First-principles data

We ran r2SCAN+rVV10+SOC on the tetragonal Y$_{3}$PSb$_{2}$(100) surface in #139 (4.2 Å thick) and found that its ionization energy is 4.27 eV. We ran GGA-PBEsol on the triclinic RbSnCl$_{2}$I(110) surface in #2 (18.4 Å thick) and found that its ionization energy is 5.93 eV. We ran HSE on the tetragonal Mg$_{2}$CdZnSe$_{4}$(100) surface in #121 (8.9 Å thick) and found that its ionization energy is 6.51 eV. When the orthorhombic Mg$_{2}$ZnSSe$_{2}$(100) surface in #36 (6.2 Å thick) is calculated with HISS+SOC, the ionization energy is 6.72 eV. We ran BLYP on the (100) surface of Cd4HgSSe4 in Imm2 (4.3 Å film) and found that its ionization energy is 5.50 eV. When the (010) surface of Be2HgZnSe4 in Cm (5.8 Å film) is calculated with r²SCAN, the ionization energy is 6.01 eV. We ran GAM on the orthorhombic MgCd$_{2}$Te$_{3}$(110) surface in #36 (4.5 Å thick) and found that its ionization energy is 5.59 eV. When the trigonal Ra$_{2}$SrPo$_{3}$(10$\bar{1}$0) surface in #164 (8.7 Å thick) is calculated with r²SCAN, the ionization energy is 4.36 eV. We ran mBEEF on an atomically thin sheet of Te$_{2}$SeO$_{7}$ and found that its ionization energy is 8.66 eV. We ran GGA-PBEsol on a thin film exposing the (11$\bar{2}$0) face of ScTlGeCl$_{6}$ (thickness ≈ 10 Å, indices referred to the ordered cell) and found that its ionization energy is 6.59 eV. When the (010) surface of Ag2SiTe3 in P21/c (7.3 Å film) is calculated with WC, the ionization energy is 5.03 eV. We ran HISS on the monoclinic In$_{5}$NP$_{2}$As$_{2}$(010) surface in #8 (6.1 Å thick) and found that its ionization energy is 5.77 eV. We ran r²SCAN on the triclinic CdGe$_{2}$O$_{5}$(010) surface in #2 (9.9 Å thick) and found that its ionization energy is 6.98 eV. When the (010) surface of Ge6SiC in Cm (7.5 Å film) is calculated with optB88-vdW, the ionization energy is 4.40 eV. When an atomically thin sheet of monoclinic At$_{2}$Br in #5 (1 ML) is calculated with rev-vdW-DF2, the ionization energy is 5.93 eV. We ran TASK on the monoclinic LuBiO$_{4}$(100) surface in #14 (7.6 Å thick) and found that its ionization energy is 5.63 eV. We ran MGGAC on the monoclinic Pb$_{3}$S$_{2}$Se(010) surface in #11 (8.4 Å thick) and found that its ionization energy is 5.05 eV. Experimentally, ZrSe2 (P-3m1) has an ionisation energy of 6.12 eV (single crystal, (001) face, photoemission). We ran rVV10 on an atomically thin sheet of rhombohedral ZrSe$_{2}$ in #166 (N = 4 layers) and found that its ionization energy is 5.71 eV. Measurements on NaCl (Fm-3m) find an ionisation energy of 8.54 eV (photoelectric threshold). When the NaCl(001) surface (11.2 Å thick) is calculated with r²SCAN, the ionization energy is 7.05 eV. We ran HSE12s on a (001) film of CdHfF6 (about 8 Å thick) and found that its ionization energy is 12.03 eV. When the tetragonal Sr$_{4}$PbS$_{5}$(100) surface in #139 (4.2 Å thick) is calculated with GAM, the ionization energy is 4.59 eV. When the (11-20) face of FrICl2 in R-3m (9.5 Å thick film) is calculated with LAK, the ionization energy is 6.14 eV. When the orthorhombic NiV$_{2}$O$_{6}$(010) surface in #38 (10.7 Å thick) is calculated with GGA-PBEsol, the ionization energy is 7.02 eV. We ran r²SCAN on the monoclinic MnTiVS$_{4}$(010) surface in #8 (8.1 Å thick) (remark: doubtful) and found that its ionization energy is 5.11 eV.